NiAu3 (P4/mmm) | DFT (LDA) | average DOS within approximately ±0.2 eV of the Fermi level: 0.607 states/eV per atom | average electron speed at the Fermi level: 4.410 10⁵ m/s | Drude ħω_p (rms average over x, y and z): 5.878 eV | unscreened plasma energy in the basal plane: 5.807 eV | ħω_p,c: 6.019 eV | direction-averaged ρλ: 10.04 10⁻¹⁶ Ω m²
bcc Ta, +2% uniaxial strain parallel to [001] | DFT (LDA) | average DOS within approximately ±0.2 eV of the Fermi level: 1.310 states/eV per atom | average electron speed at the Fermi level: 6.188 10⁵ m/s | strain energy per atom: 3.601 meV/atom | axial stress under uniaxial loading (tensile positive): 3.371 GPa | Drude ħω_p (rms average over x, y and z): 8.928 eV | unscreened plasma energy in the basal plane: 9.024 eV [expt.: unstrained Ta (Im-3m): plasma energy = 7.2 eV (295 K, Drude fit), plasma energy = 6.2 eV]
BiNi₆V (P4/mmm, tetragonal), (001) in-plane biaxial strain of -2% | HISS | average DOS within approximately ±0.2 eV of the Fermi level: 0.433 states/eV per atom | strain energy per atom: 7.825 meV/atom | average in-plane stress (tensile positive): -5.594 GPa
Ta4CN3 (Pm) | HISS+SOC | average DOS within approximately ±0.2 eV of the Fermi level: 0.327 states/eV per atom